formula	symmetry	system	method	remark	result	expt.
monoclinic CsLiTeBr4Cl2	C2, #5	at 8 GPa	r2SCAN meta-GGA	-	average volume per atom 25.4 Å³/atom	-
monoclinic CoRuAs2	P2_1/m, #11	-	DFT (PBEsol)	-	DOS within ~0.2 eV of EF 0.405 states/eV per atom	-
trigonal CaLaPd2As2	P-3m1, #164	at the lattice parameters of BaLaPd2As2	DFT (PBEsol)	-	nearest-neighbor distance averaged over all atoms 2.764 Å; mean distance between the calcium site and the 12 closest atoms 3.332 Å	-
tetragonal ScRuC2	P4/nmm, #129	-	DFT (PBEsol)	-	calculated energy gap 0.00 eV	-
cubic Ta3Zn	Pm-3n, #223	at the lattice parameters of Ta3Au	DFT (PBEsol)	doubtful	DOS within ~0.2 eV of EF 1.359 states/eV per atom	-
monoclinic Sc2AlGaN4	Pm, #6	at 10 GPa	r2SCAN meta-GGA	-	average volume per atom 11.5 Å³/atom	-
Hg4SnS3Te2	R3m	-	PET-MAD-S 1.6 (machine-learned potential)	doubtful: it includes the strain energy of another functional's geometry	heat of formation -0.11 eV/atom	-
tetragonal Nb4Cd3	I4/mmm, #139	-	r2SCAN meta-GGA	-	average volume per atom 19.5 Å³/atom	-
BaLa2Ir	R-3m	+1% biaxial strain in the (0001) plane	AM05	-	DOS within ~0.2 eV of EF 0.901 states/eV per atom	-
tetragonal MgGeZn2O4	I-42m, #121	-	DFT (PBEsol)	-	calculated smallest valence-to-conduction band gap at the same k-point 1.458 eV	-
orthorhombic YSc2BN4	Pmmm, #47	-	r2SCAN meta-GGA	-	me* 0.31 m_0	-
tetragonal CsLaSn2O6	P4/mmm, #123	under uniaxial strain of -1.5% in the [001] direction	DFT (PBEsol)	-	me* 0.19 m_0	-
tetragonal SrCu2S2	I4/mmm, #139	-	DFT (PBEsol)	-	ΘD (elastic) 309.6 K	-
tetragonal In2Al3As4P	I-4m2, #119	-	HSE06 hybrid DFT	-	heat of formation -0.52 eV/atom	-
monoclinic Fe2Pd3Ni	C2/m, #12	-	AM05	-	DOS within ~0.2 eV of EF 0.940 states/eV per atom; spin polarization around the Fermi energy -69.75 %; maximum local spin moment 2.996 Bohr magnetons	-
tetragonal Hf2ZrNi4Sb4	I-42m, #121	-	HISS	doubtful	hole effective mass (harmonic mean over directions) 0.356 m_0	-
triclinic C18H22Al2O4Se2	P-1, #2	at 1 GPa	rVV10	-	average volume per atom 10.0 Å³/atom	C18H22Al2O4Se2 (P-1) at ambient pressure: volume = 11.39 Å³/atom (163 K, diffraction)
tetragonal CeRu2As2	I4/mmm, #139	biaxial ε∥ = +2%, (001) plane	PET-OMat-S (machine-learned potential)	-	strain energy Es 9.528 meV/atom; average in-plane stress (tensile positive) 4.185 GPa	-
cubic Sr6In2O	Fm-3m, #225	uniaxial ε_[111] = +1%, ε⊥ = 0	DFT (PBEsol)	-	DOS within ~0.2 eV of EF 1.209 states/eV per atom; strain energy Es 0.579 meV/atom; uniaxial stress σ (positive in tension) 0.569 GPa	-
Sc5AuAg4	P4/mmm	-	PET-OMat-S (machine-learned potential)	-	elastic constant C44 41.80 GPa; Poisson's ratio from the Hill-averaged bulk and shear moduli 0.368; longitudinal sound velocity vl (polycrystalline) 3.993 km/s; polycrystalline shear wave velocity 1.826 km/s; ΘD (elastic) 225.1 K	-
rock salt germanium carbide	-	-	GFN1-xTB (tight binding)	-	DOS within ~0.2 eV of EF 0.478 states/eV per atom; ⟨vF⟩ 5.485 10⁵ m/s; ΔE (vs. R3m phase) 959.0 meV/atom	-
hexagonal Ni2PbGa2	P6_3/mmc, #194	at the lattice parameters of Pt2PbGa2	PBEsol+DMFT	-	maximum long-time d-shell magnetic moment in the paramagnetic phase 0.062 Bohr magnetons; largest instantaneous d-shell magnetic moment 0.991 Bohr magnetons; quasiparticle mass renormalisation 1.233	-
orthorhombic Y4GeBiSe2	Imma, #74	Imma atomic arrangement with 62% mixed pairs	GAM	doubtful: it includes the strain energy of another functional's geometry	heat of formation -0.76 eV/atom	-
orthorhombic SrAg2Pt	Cmcm, #63	-	DFT-LDA	-	calculated energy gap 0.00 eV	-